Computed values

## CaCuSi (P6₃/mmc)
DFT (r2SCAN) results
bulk modulus K: 69 GPa

## defect chalcopyrite CdAl2Se4 (I-4)
HSEsol results
calculated Eg (direct): 3.07 eV
calculated density: 4.54 g/cc
energy above the convex hull of competing phases: -13 meV per atom
lab value: band gap = 3.08 eV (13 K, optical energy gap), density = 4.54 g/cm³ (tetragonal, chalcopyrite type, calculated from X-ray cell)

## Ca₅Cu₂N₆ (I4/mmm)
DFT (r2SCAN) results
maximum on-site magnetic moment: 0.38 μ_B
magnetization: 0.22 T
abs((N_↑ − N_↓)/(N_↑ + N_↓)) at EF: 37 %
lowest energy among non-FM spin configurations, referenced to FM: 43 meV per magnetic atom

## K₂PdH₂ (Immm)
DFT-PBE results
calculated density: 3.27 g/cc
energy above the convex hull of competing phases: 237 meV per atom
crystal binding energy relative to isolated atoms: 2.02 eV per atom
DOS at the Fermi level: 0.22 per eV per atom

## Y₄Mg₂Se₃S₅ (R3m)
DFT (r2SCAN) results
volume per atom: 26 Å^3/atom

## Cs₂AgNbSe₄ (Fddd)
DFT-PBE results
E_form: -1.0 eV per atom

## La₃Al (Cmcm)
DFT (r2SCAN) results
net spin moment: 0.0 μB/atom

## tetragonal TlInTe2 (I4/mcm)
DD-RSH-CAM with spin-orbit coupling results
calculated smallest vertical gap relative to the band gap Eg, both from DD-RSH-CAM: 0.02 eV